{"compound": "O3SrTi", "space_group": "P4mm, no. 99", "system": "+1.6% biaxial strain in the (001) plane, other dimensions held", "method": "rigid-ion Morse (force field)", "remark": "doubtful; without LO-TO splitting", "highest zone-center phonon [cm⁻¹]": 667, "expt.": "unstrained O3SrTi (cubic perovskite, Pm-3m): highest zone-centre phonon = 546 cm⁻¹ (earlier experimental reports)"}